Simulation summary

rhombohedral Y₄CuZn₂Al [R-3m] by GGA-PBEsol => B_0 69 GPa
TiNb5N6 [R32] by HSE => electronic DOS in a window of about ±0.4 eV centered on the Fermi energy 0.288 states/eV per atom
ZrSn2S5Se [P3m1] by r²SCAN+D3(BJ) => heat of formation -1.0 eV atom⁻¹
tetragonal MgY₂Rh [P4/mmm] by DFT-LDA => mean atomic volume 22 A^3/atom
tetragonal CuAgB₂S₄ [I-4], -1.2% biaxial strain parallel to (100) by PET-OMat-S+D3(BJ) (machine-learned potential) => min. optical phonon freq. at Γ (imag. as negative) 54.78 cm-1
rhombohedral Ag₂Si [R-3m] by HSE => B_0 86 GPa
Sr4ZnCdBi4 [Cm], +3.6% biaxial strain in the (001) plane by r²SCAN => mean atomic volume 36 A^3/atom
hexagonal CaMoN₂ [P6₃/mmc] by HSE => calculated E_g 0.6 eV
rock-salt YN, +1.5% biaxial strain parallel to (001) by r²SCAN => mean atomic volume 15 A^3/atom [experiment: unstrained YN (Fm-3m): volume = 14.50 Å³/atom (diffraction)]
rhombohedral Y₂LuAlO₆ [R-3], -2% biaxial strain parallel to (10-10) by r²SCAN => unit cell dimension c 13.07 Å, volumetric mass density 6.726 g/cm3, average nearest-neighbor distance 1.987 Å, shortest Lu–neighbor distance in the first coordination shell 2.155 Å, d_max from Lu to its first coordination shell 2.183 Å, out-of-plane strain ε_⊥ for the (10-10) orientation 1.201 %
GeS₂-II by GAM => mean atomic volume 25 A^3/atom [experiment: volume = 22.88 Å³/atom (diffraction)]
Ca2Pt3Si [R-3m] by PET-MAD-S 1.6 (machine-learned potential) => elastic tensor component C44 42.01 GPa, Poisson's ratio (Voigt–Reuss–Hill average) 0.277, longitudinal sound speed in the polycrystalline material 4.382 km s⁻¹, transverse elastic wave velocity in the polycrystal 2.432 km s⁻¹, θ_D from elastic constants 308.1 K
rhombohedral Y₆TeO₁₂ [R-3] by LDA+U => calculated min. direct gap 2.995 eV
cubic MnCu₄In [F-43m], uniaxial strain ε = +2% along [110] by r²SCAN+rVV10 => mean atomic volume 14 A^3/atom
rhombohedral GePb₃C₃Sn [R3m] by GGA-PBEsol => calculated E_g 0.0 eV
beta-Ta2H [C222] by SOGGA => heat of formation -0.2 eV atom⁻¹ [experiment: Ta2H (phase not stated): formation enthalpy = -32.6 kJ/mol (single crystal, 298 K)]